Simulation summary

In the lab, Zr2Al (phase not stated) shows a density of 5.654 g/cm³ (X-ray density). When Zr2Al (P6/mmm) is calculated with PBE, the ρ is 5.57 g/cm^3, the energy relative to competing phases is 334 meV/atom, the energy of cohesion is 5.32 eV per atom and the DOS(E$_F$) is 0.87 per eV per atom. We ran r2SCAN on elpasolite CuNaRb$_2$F$_6$ and found that its largest site-resolved magnetic moment is 1.22 Bohr magnetons, its magnetization is 0.00 T and its energy gain of the FM state over the most stable alternative spin configuration is -3 meV per magnetic atom. When LiCoS2 (P-3m1) is calculated with r2SCAN, the ρ is 3.81 g/cm^3, the energy relative to competing phases is -4 meV/atom and the energy of cohesion is 3.95 eV per atom. We ran r2SCAN+U on CoK$_2$F$_6$ (Fm-3m) and found that its ρ is 3.18 g/cm^3 and its energy relative to competing phases is -99 meV/atom. In the lab, Bi2S3 (Pnma) shows a formation enthalpy of -143.1 kJ/mol (orthorhombic, 298 K). When bismuthinite (bismuth sulphide) is calculated with r2SCAN+D4, the formation enthalpy is -0.5 eV per atom. When CsLiMg2Bi2 (Pmm2) is calculated with HSEsol, the calculated electronic band gap is 0.5 eV. When AlTlO$_2$ (R32) is calculated with G0W0 with spin-orbit coupling, the calculated electronic band gap is 4.0 eV. When SnIrZr (P-62c) is calculated with PBE, the formation enthalpy is -0.7 eV per atom. We ran HSE06 on Ra2LaReO6 (Fm-3m) and found that its energy gain of the FM state over the most stable alternative spin configuration is -49 meV per magnetic atom. When CaMoO4 (I41/a) is measured, the band gap is 3.79 eV (tetragonal scheelite, powder, UV-vis diffuse reflectance) and the density is 4.26 g/cm³ (powellite). We ran HSE06 on scheelite-type calcium molybdenum oxide and found that its calculated minimum direct energy gap is 5.07 eV and its ρ is 4.22 g/cm^3. When Ni$_3$Ba$_2$O$_5$ (I-4m2) is calculated with r2SCAN, the largest site-resolved magnetic moment is 1.48 Bohr magnetons, the magnetization is 0.00 T and the energy gain of the FM state over the most stable alternative spin configuration is -192 meV per magnetic atom. When antifluorite dipotassium hexachloroplatinate (Fm-3m) is calculated with HSEsol, the total magnetic moment per atom is 0.0 Bohr magnetons per atom.